In experiments on Co (cubic close-packed (fcc), nanocrystalline, Fm-3m), the ordered moment is 1.8 μB (film, 21.6 nm, for Co, 300 K, SQUID magnetometry). At the DFT (LDA) level, cubic Co in Fm3̄m, #225 shows a DOS near EF (about ±0.2 eV) of 1.099 states/eV per atom, a mean Fermi velocity ⟨vF⟩ of 3.918 10⁵ m/s, an electron spin polarization in an energy window around EF of -73.50 % and a largest single-site spin moment (m_max) of 1.629 μ_B. At the rev-vdW-DF2 level, a neutral Ti vacancy in TiMoTe4 in P-6m2 (24-atom cell) shows a DOS near EF (about ±0.4 eV) of 0.385 states/eV per atom. According to DFT-PBE, a (112̄0) slab of CuPt-ordered Ga₀.₅Al₀.₅As (12.2 Å thick film) has an IP of 5.1 eV. According to optB88-vdW, a neutral Ba vacancy (V_Ba) in tetragonal PtBaSi₃ in I4mm, #107 (pure-element reservoirs, 25-atom supercell) (remark: doubtful: it includes the strain energy of another functional's geometry) has a formation energy E_f of 3.3 eV. At the DFT-PBEsol level, orthorhombic ZnHgCdTe₃ in Imm2, #44 shows a volume per atom of 32 Å^3/atom. According to GLLB-SC, Ti2CO2 in I-4m2 has an average electron effective mass of 0.74 m_0. At the DFT-PBE level, a (010) slab of orthorhombic PtTiSi in Pnma, #62 (3.8 Å thick film) shows a mean NN distance of 2.519 Å, a slab thickness between the outermost nuclei of 2.429 Å and a shortest interatomic distance d_min of 2.487 Å. According to DFT-r2SCAN, a (112̄0) slab of rhombohedral InKS₂ in R3̄m, #166 (7.9 Å thick film) has a surface energy σ of 0.3 J m-2. According to WC, a (112̄0) slab of hexagonal AgCo in P6̄m2, #187 (6.7 Å thick film) has a work function φ of 4.2 eV. At the DFT-PBEsol level, Zn substituting for Al in In5AlP6 in P-4m2 (1 in 4) shows a unit cell dimension a of 4.099 Å, a lattice parameter c of 17.46 Å, an avg. dopant–NN distance (4 neighbors) of 2.389 Å and a ΔV_atom/V_atom of -0.164 %. At the DFT-PBEsol level, a (11-20) film of Ca2N (about 9 Å thick, with Sr for the outermost Ca) shows a work function φ of 2.3 eV. According to PET-MAD-S 1.6 (machine-learned potential), a (010) slab of orthorhombic TiZrHfN₃ in Imm2, #44 (8.9 Å thick film) has a surface energy σ of 1.4 J m-2. According to DFT-PBEsol, a (112̄0) slab of rhombohedral CuCoSi₄ in R3̄m, #166 (3.8 Å thick film) (remark: doubtful) has a DOS near EF (about ±0.2 eV) of 0.391 states/eV per atom. At the DFT-PBEsol level, rhombohedral SnZnMgGeO₆ in R3, #146 shows a hole effective mass mh* harmonically averaged over directions of 2.352 m_0 and a mixing energy relative to MgZnGe₂O₆ and MgZnSn₂O₆ in the R3 structure of 8.247 meV per atom. At the MS2 level, a substitutional Zn impurity at the Al site (Zn_Al) in hexagonal AlTi₂N in P6₃/mmc, #194 (Zn doping level: 25%) shows a DOS near EF (about ±0.4 eV) of 0.413 states/eV per atom. According to DFT-r2SCAN, trigonal Al₂W₃Ti₃C₄ in P3̄m1, #164 (remark: doubtful: it includes the strain energy of another functional's geometry) has a heat of formation of -0.4 eV atom⁻¹.